DFT results

BaN2Si in I-42d, #122, +2.4% biaxial strain in the (110) plane / RS-DDH / theoretical electronic band gap: 3.5 eV [experiment: unstrained BaN2Si (Cmce): band gap = 4.1 eV (powder, diffuse reflectance)]
AgCaNiSi2 in I-4m2, #119 / HSE06 hybrid DFT / elastic constant C33: 167.3 GPa / elastic constant C44: 49.62 GPa / Poisson's ratio (Voigt–Reuss–Hill average): 0.307 / polycrystalline longitudinal sound velocity: 5.542 km/s / isotropic aggregate V_S: 2.922 km/s / Debye temperature from elastic constants: 377.3 K
AgAl2NiRu in I4mm, #107, +2.25% biaxial strain in the (001) plane, other dimensions held / LDA (VWN) / electronic density of states near the Fermi level (within about 0.2 eV): 0.411 states/eV per atom
Ba2SnZn3 in Pmm2, #25 / vdW-DF-C09 / electronic density of states near the Fermi level (within about 0.2 eV): 0.663 states/eV per atom
Ba2Mg2Al5Ga in C222 / r2SCAN meta-GGA / volume: 25 Å³ per atom
SSbYZn in R-3m, #166 / HSE06+D3(BJ) / elastic constant C13: 42.51 GPa / elastic constant C33: 118.2 GPa / elastic constant C44: 19.57 GPa / Poisson's ratio (Voigt–Reuss–Hill average): 0.347
Fe3OsRu2Ta3Zn3 in Imm2, #44 / PET-OMat-S (machine-learned potential) / bulk modulus K: 202 GPa
CIrSr2Zn in P4/mmm, #123 / r2SCAN meta-GGA / volume: 23 Å³ per atom